Calculated properties

## orthorhombic Y$_{2}$ScZn$_{6}$Al$_{6}$ intermetallic (Fmmm), [001] axis strained uniaxially by -1.2%
DFT (LDA) results
average DOS within approximately ±0.4 eV of the Fermi level: 0.284 states/eV per atom

## orthorhombic silver aluminum sulfide Ag$_{3}$AlS$_{4}$ (Pmm2)
r2SCAN-L results
average DOS within approximately ±0.4 eV of the Fermi level: 0.668 states/eV per atom

## orthorhombic Hf$_{3}$Cr$_{2}$In$_{3}$ intermetallic (Immm), spin-polarized, FM
DFT-r2SCAN results
average DOS within approximately ±0.4 eV of the Fermi level: 0.647 states/eV per atom
spin polarization P close to the Fermi level: -33.25 %
maximum spin magnetic moment on a single atom: 2.662 μB

## cubic vanadium gallium sulfide V$_{4}$GaS$_{8}$ (F$\bar{4}$3m), (001) biaxial strain, ε$_{∥}$ = +1.5%, ε$_{⊥}$ = 0
LAK results
average DOS within approximately ±0.4 eV of the Fermi level: 0.670 states/eV per atom

## rhombohedral chromium gallium nitride Cr$_{2}$GaN (R3m), AFM, alternating (11$\bar{2}$0) planes
vdW-DF-C09 results
average DOS within approximately ±0.4 eV of the Fermi level: 0.817 states/eV per atom
maximum spin magnetic moment on a single atom: 1.396 μB
measured: Cr2GaN (P63/mmc): ordered moment 1.56 μB (for Cr, 6 K, neutron powder diffraction)

## tetragonal MnCoPt$_{6}$ intermetallic (P4mm)
DFT-PBEsol results
average DOS within approximately ±0.4 eV of the Fermi level: 1.119 states/eV per atom
maximum spin magnetic moment on a single atom: 3.720 μB

## cubic strontium tantalum oxide Sr$_{6}$TaO$_{8}$ (Fm$\bar{3}$m), (001) biaxial strain, ε$_{∥}$ = -3%, ε$_{⊥}$ = 0
MS-PBEl results
average DOS within approximately ±0.4 eV of the Fermi level: 0.322 states/eV per atom
strain energy per atom: 20.94 meV atom⁻¹
mean in-plane stress (negative in compression): -6.164 GPa

## orthorhombic Ta$_{6}$MoW$_{4}$Ir intermetallic (Imm2)
mBEEF results
average DOS within approximately ±0.4 eV of the Fermi level: 0.495 states/eV per atom